When trigonal V2CrS6 [P-31m] is calculated with PBEsol+DMFT, the maximum PM-phase persistent d-shell moment is 2.444 μB and the largest instantaneous d-shell magnetic moment is 2.882 μB. When cubic IrRhZnGa [F-43m] is calculated with vdW-DF-C09, the average DOS within approximately ±0.2 eV of the Fermi level is 0.251 states/eV per atom and the mean Fermi velocity ⟨vF⟩ is 8.934 10⁵ m/s. When tetragonal AlHfBi [P4/nmm] is calculated with GGA-PBEsol, the bulk modulus K is 77 GPa. When trigonal CsHf2N3 [P-3m1] is calculated with GW (G0W0 from PBE), the calculated VBM–CBM gap is 1.8 eV. We ran DFT-LDA on tetragonal Nb2Ga [I4/mmm] and found that its formation energy is -0.2 eV atom⁻¹. We ran r²SCAN on Rb2AuAgSe2 [C2/m] and found that its volume per atom is 36 Å³/atom. When Mg3N2 [P63/mmc] (+3% biaxial strain in the (0001) plane) is calculated with r²SCAN, the calculated VBM–CBM gap is 1.8 eV. As measured, unstrained Mg3N2 (Ia-3) has a band gap of 2.8 eV. When cubic SrAgRhH6 [F-43m] (on the lattice of CaAgRhH6) is calculated with sX-LDA, the calculated lowest direct bandgap is 4.375 eV. We ran WC on cubic ScPtSn [F-43m] and found that its average DOS within approximately ±0.2 eV of the Fermi level is 0.902 states/eV per atom and its mean Fermi velocity ⟨vF⟩ is 3.506 10⁵ m/s. We ran r²SCAN on Ga2AlBP4 [Amm2] (-4.5% uniaxial strain along [010]) and found that its lattice parameter a is 3.708 angstrom, its unit-cell parameter b is 7.106 angstrom, its lattice parameter c is 10.71 angstrom, its theoretical density is 3.545 g/cm³, its average distance from each atom to its closest neighbor is 2.158 angstrom and its shortest Ga–neighbor distance in the first coordination shell is 2.256 angstrom. When monoclinic BaCaMg4Sb2Bi2 [Cm] is calculated with PET-OMAD-S (machine-learned potential), the θD from the mean sound velocity is 221.9 K. When rutile hafnia is calculated with r2SCAN+rVV10, the volume per atom is 12 Å³/atom. Experimentally, HfO2 (P21/c) has a volume of 11.53 Å³/atom (diffraction). When orthorhombic ordered Ti0.5Zr1.5Ga [Fmm2] (on the lattice of HfZr3Ga2) is calculated with TASK, the average DOS within approximately ±0.2 eV of the Fermi level is 0.957 states/eV per atom. We ran HSE on orthorhombic InAl3P2Sb2 [Amm2] and found that its calculated VBM–CBM gap is 0.9 eV. When cubic Ca2Ru [Fm-3m] is calculated with r²SCAN, the bulk modulus K is 41 GPa. We ran r²SCAN on trigonal CaMgPd2Si2 [P-3m1] and found that its theoretical density is 5.079 g/cm³, its average distance from each atom to its closest neighbor is 2.629 angstrom, its lattice parameter a is 4.243 angstrom, its lattice parameter c is 6.991 angstrom and its mean distance d_avg of the 10 nearest atoms from the Si site is 2.818 angstrom. We ran r2SCAN-L on Pd2Ag2Al [Fmmm] and found that its average DOS within approximately ±0.4 eV of the Fermi level is 0.282 states/eV per atom. When NaMgSb [F-43m] is calculated with BEEF-vdW, the formation energy is -0.4 eV atom⁻¹. We ran HSE on tetragonal K2TeI4 [I4/mmm] and found that its calculated VBM–CBM gap is 2.2 eV. We ran PBEsol+DMFT on orthorhombic AgNi5 [Pmmm] (on the lattice of AgCu5) and found that its calculated VBM–CBM gap is 0.0 eV. We ran r²SCAN on trigonal TiMo5 [P-3m1] and found that its theoretical density is 9.372 g/cm³, its average distance from each atom to its closest neighbor is 2.711 angstrom, its lattice parameter a is 4.456 angstrom, its lattice parameter c is 5.437 angstrom and its mean distance d_avg of the 8 nearest atoms from the Ti site is 2.728 angstrom. We ran PET-OMat-S (machine-learned potential) on rhombohedral AuSn2 [R-3m] (+1.5% shear strain between [11-20] and [0001]) (remark: doubtful: this method may have relaxed the cell to another structure than the given one; without LO-TO splitting) and found that its top zone-centre optical mode is 96 cm-1. We ran r²SCAN on orthorhombic lead(IV) oxide [Pnma] and found that its volume per atom is 13 Å³/atom. Measurements on PbO2 (P42/mnm) find a volume of 13.87 Å³/atom (diffraction). We ran AK13 on tetragonal TiSi3C4 [P-4m2] (at 16 GPa) and found that its calculated lowest direct bandgap is 1.960 eV.